DFT results

WP2 (P-6m2); PBE; Hill shear modulus: 82.12 GPa; aggregate Young's modulus Y (VRH): 208.0 GPa; Poisson's ratio (Hill): 0.266; vL (polycrystal): 5.625 km/s; polycrystalline transverse sound velocity: 3.174 km/s; Debye temperature ΘD from the average sound velocity: 411.3 K [measured: WP2 (orthorhombic Cmc2_1, Cmc21): Debye temperature = 564 K (single crystal, calorimetric, heat capacity)]
SiC (R3m), P incorporated on the Si sublattice (PSi), under -1% of biaxial strain in the (111) plane, 1 in 16; PBE; lattice parameter a: 3.065 Å; c-axis lattice parameter: 7.590 Å; average bond length at the dopant site (4 nearest neighbors): 1.821 Å; atomic volume change ΔΩ/Ω0: -0.144 %
NiFe (Cccm); RPBE; density of states N(E) averaged over approximately EF ± 0.2 eV: 0.940 states/eV per atom; near-EF spin polarization: -66.40 %; maximum local spin moment: 2.664 Bohr magnetons [measured: Fe0.5Ni0.5 (alloy, Fm-3m): ordered moment = 2.6 μB (for Fe, neutron diffraction and magnetometry)]
SrZrGaSb (Amm2), (010) surface, 6.3 Å film; PBE; density of states N(E) averaged over approximately EF ± 0.2 eV: 1.183 states/eV per atom
Li5NCl2(11-20) surface (R-3m), 5.4 Å film; HSE06; calculated lowest direct band-gap energy E_dir: 2.417 eV
cubic CdSe (F-43m), Te incorporated on the Se sublattice (TeSe), 1 in 16; B3LYP; calculated maximum gap around the Fermi energy: 2.054 eV; calculated E_LUMO − E_HOMO: 2.054 eV [measured: undoped CdSe (sphalerite, F-43m): band gap = 1.7 eV (300 K, direct)]
rock-salt ZnO; HSE06@PBE; calculated band gap: 2.49 eV [measured: ZnO (wurtzite, P63mc): band gap = 3.4 eV (300 K)]
AlPS4 (P-42c); PBEsol+D3(BJ); calculated maximum gap around the Fermi energy: 2.329 eV; calculated E_LUMO − E_HOMO: 2.329 eV